DFT results

zinc telluride (F-43m, No. 216), under +2.4% shear between [110] and [001] by HSE → calculated direct band gap 2.071 eV, harmonic average of the effective mass of holes over crystal directions 0.252 m_0, energy difference ΔE with respect to the unstrained lattice 1.672 meV per atom, shear component of the stress tensor 0.768 GPa; vs observed: unstrained ZnTe (zinc blende, F-43m): band gap 2.25 eV; unstrained ZnTe (zincblende, F-43m): hole mass 0.68 m_e (300 K)
MoCuO4 (Cmmm, No. 65) by GGA-PBEsol (remark: doubtful) → wavenumber of the lowest-lying optical phonon at the Brillouin zone centre (negative if imaginary) -80.21 1/cm
WTi2Al3 (Amm2, No. 38) by HSE12s → density of states within about 0.2 eV of the Fermi energy 0.458 states/eV per atom
Cu8Al3 (C2/m, No. 12) by TM → density of states within about 0.4 eV of the Fermi energy 0.279 states/eV per atom
Hf4BO3 (Pm-3m, No. 221), lattice parameters set to Hf4BN3 values by LDA → density of states within about 0.2 eV of the Fermi energy 0.432 states/eV per atom
PbFI, atomically thin sheet by HSE03 → calculated direct band gap 3.412 eV
Sr3TiPbO7 (I4mm, No. 107) by r2SCAN+rVV10 → calculated bandgap energy 1.74 eV
PtCo3 (Pm-3m) by r²SCAN → density of states within about 0.2 eV of the Fermi energy 0.756 states/eV per atom, spin polarization near E_F -64.73 %, largest local spin magnetic moment μ_spin 2.070 μB
BeCd3SeTe3 (Amm2, No. 38) by GGA-PBEsol → atomic volume 29.4 Å³/atom
Rb2TeSeS4 (P1, No. 1) by HSE → calculated bandgap energy 2.07 eV
SiS2 (P21/c) by HSE → calculated bandgap energy 4.17 eV
Sc2Si4O11 (P-1), at 6 GPa by evGW0@r2SCAN → calculated bandgap energy 7.62 eV
CuAl2AsSe2 (I-4m2) by WC → calculated direct band gap 0.783 eV
chromium ditelluride (Pnnm, No. 58) by r²SCAN (remark: not the ground state) → net magnetization 0.00 μB per atom; vs observed: CrTe2 (P-3m1): saturation moment per atom 0.7 μB (magnetisation)
Hf2TeSe (P-6m2, No. 187) by HSE → density of states within about 0.2 eV of the Fermi energy 0.224 states/eV per atom, avg. Fermi velocity v_F 5.462 10⁵ m/s
NaBeAs (P4/nmm, No. 129) by HSE (remark: doubtful: two programs disagree under PBEsol) → average electron effective mass 0.45 m_0
NiPtRu6 (P4/nmm, No. 129) by r²SCAN → atomic volume 13.5 Å³/atom
C26H12Br4FeO2S12 (C2/c, No. 15), +2% isotropic strain within the (001) plane by r2SCAN+D3(BJ) → density of states within about 0.4 eV of the Fermi energy 0.076 states/eV per atom, spin polarization near E_F -24.04 %, largest local spin magnetic moment μ_spin 3.847 μB
AlNb4Mo5 (P4/mmm, No. 123) by GAM → density of states within about 0.2 eV of the Fermi energy 0.910 states/eV per atom
In3GaP4 (R-3m, No. 166) by HSE → calculated bandgap energy 0.00 eV; vs observed: In0.75Ga0.25P (P63mc): band gap 1.6 eV (nanostructure, 10 K, photoluminescence assigned to band-to-band emission)
Ca2ScO3F (P4/nmm), on the lattice of Sr2ScO3F by GW (G0W0 from r2SCAN) → calculated bandgap energy 4.59 eV
MnPtTe (R3m, No. 160), -1% strain applied along the [1-100] axis by PET-OMat-S (machine-learned potential) → atomic volume 21.3 Å³/atom
In2Se5 (Cc), -3% uniaxial strain along [100], other dimensions held by HLE16 → calculated bandgap energy 1.68 eV
C4H8N2O2Se (P-1) by HSE06+D3 → length of lattice vector a 5.896 angstrom, unit-cell edge length b 7.130 angstrom, lattice parameter c 8.670 angstrom, mass per unit volume 1.928 g/cm3, mean distance to the closest neighbouring atom 1.168 angstrom, distance from carbon to the closest atom in its first coordination shell 1.072 angstrom